DFT results

Crystal  Symmetry  experimental value  Functional  V/N [Å³/atom]
C6H12O14P2Zn  P-1  volume = 9.52 Å³/atom (diffraction)  r2SCAN+rVV10  9.0
CeCdPN  R-3m  -  DFT (r2SCAN)  19.1
La2Pd3Si  Fmmm  -  DFT (r2SCAN)  22.6
Li3DyHo2Te6  C2/m  -  r2SCAN+rVV10  28.1
YRu4Ge6  I-42m  -  DFT (r2SCAN)  17.4
Y3Pt8Au  R3m  -  DFT (r2SCAN)  18.3
Pd4Au5Bi  C2/m  -  DFT (r2SCAN)  18.3
Ca4Mg3In2  P-3m1  -  DFT (r2SCAN)  29.2
RaPu(PO4)2  C2/c  -  DFT (r2SCAN)  13.4
YMgZn5  Pnma  -  DFT (r2SCAN)  16.9
Sr7TiN6  Pbcn  -  DFT (r2SCAN)  19.1
Mg2FeO4  Fd-3m  -  r2SCAN+U  10.4
LaCuAl  P-62m  -  DFT (r2SCAN)  21.4
ErMo2Al4  I4/mmm  -  DFT (r2SCAN)  17.0
MnN2Se2  C2/m  -  r2SCAN+rVV10  21.1
RbCo2Cl6  C2/c  -  r2SCAN+U+rVV10  28.1
ZnGaCr4S8  F-43m  -  DFT (r2SCAN)  18.0
AgZn4Al  F-43m  -  DFT (r2SCAN)  15.1
K3YU2Se6  C2/m  -  r2SCAN+rVV10  29.9
Pt3Ga7  Im-3m  -  DFT (r2SCAN)  17.0
Hf4Fe3Rh  Pmmm  -  DFT (r2SCAN)  16.0
BaMg9Rh2  I41/amd  -  DFT (r2SCAN)  22.3
LiZr2Cd5  I4/mmm  -  DFT (r2SCAN)  20.4
Hf2CrIr  P4/mmm  -  DFT (r2SCAN)  17.0